Computed values

Cl6ReTl2 in Fm-3m by HSE06 (remark: not the ground state) -> volume 28.4 Å³/atom
AsB2P in P-4m2 by MACE-MPA-0+D3(BJ) (machine-learned potential) -> volume 12.4 Å³/atom
La4RuCu2Au in Pmm2 by PBEsol -> volume 24.4 Å³/atom
As2InSr2 in Cmc21 by PBEsol -> volume 29.8 Å³/atom
CoNi2Pd in P3m1 by r2SCAN -> volume 11.9 Å³/atom
InLiO6Si2 in C2/c by SevenNet-l3i5 (machine-learned potential) -> volume 11.7 Å³/atom; vs experimental value: volume = 11.19 Å³/atom (diffraction)
Ba2NiPtO6 in P3m1 by r2SCAN (remark: doubtful) -> volume 14.3 Å³/atom
Ga2Al3PAs4 in Imm2 by HSE06 -> volume 22.3 Å³/atom